Calculations on Zn2CrS4 (space group P1) with r2SCAN+rVV10 (remark: not the ground state) yield a net magnetic moment μ of 0.29 μB/atom.

With HSE06, we obtain for UAl2 (space group Fd-3m) (+2.4% uniaxial strain along [001]) a net magnetic moment μ of 1.08 μB/atom.

With r2SCAN, we obtain for ordered HfIrCoGa0.5Al0.5 (space group P-4m2) a net magnetic moment μ of 0.25 μB/atom.

With PBEsol, we obtain for Co4Ni3Ga (space group I4/mmm) (+1% biaxial strain in the (001) plane) a net magnetic moment μ of 0.90 μB/atom.

With r2SCAN+rVV10, we obtain for NiSeO3 (space group Pnma) (-1.5% biaxial strain in the (001) plane) (remark: not the ground state) a net magnetic moment μ of 0.40 μB/atom.

With LDA, we obtain for MnCo2PdNi4 (space group Pmmm) a net magnetic moment μ of 0.79 μB/atom.

With HSE06, we obtain for Fe4Co6NiPd5 (space group P-1) a net magnetic moment μ of 1.69 μB/atom.

Calculations on Ni8AuCoSn2 (space group P3m1) with PBEsol yield a net magnetic moment μ of 0.20 μB/atom.

Calculations on RuTi2O6 (space group P312) with HSE06 yield a net magnetic moment μ of 0.22 μB/atom.

Calculations on α-NaFeO2 (space group R-3m) with PBEsol (remark: not the ground state; doubtful: the run may have ended in a false, metastable or unconverged electronic or spin state) yield a net magnetic moment μ of 1.18 μB/atom. Measurements on it find a saturation moment per atom of 1.25 μB (in a saturating field, pulsed-field magnetization to 25 T).

With HSE06, we obtain for Nb2MnAu9 (space group P4/mmm) a net magnetic moment μ of 0.83 μB/atom.

Calculations on Y5Mo2O12 (space group C2/m) (+3% uniaxial strain along [100]) with HSE06 yield a net magnetic moment μ of 0.05 μB/atom.

Calculations on Na3MnO4 (space group I-42m) with TM yield a net magnetic moment μ of 0.25 μB/atom.

Calculations on C6H18Cr2N12 (space group R-3) with rVV10 yield a net magnetic moment μ of 0.16 μB/atom.

With r2SCAN-L, we obtain for Zr2VAl3 (space group R-3m) (spins alternating (0001) planes) a net magnetic moment μ of 0.00 μB/atom.

Calculations on MnFe2Al4 (space group R-3m) (at 15 GPa) with LDA (remark: doubtful) yield a net magnetic moment μ of 0.00 μB/atom.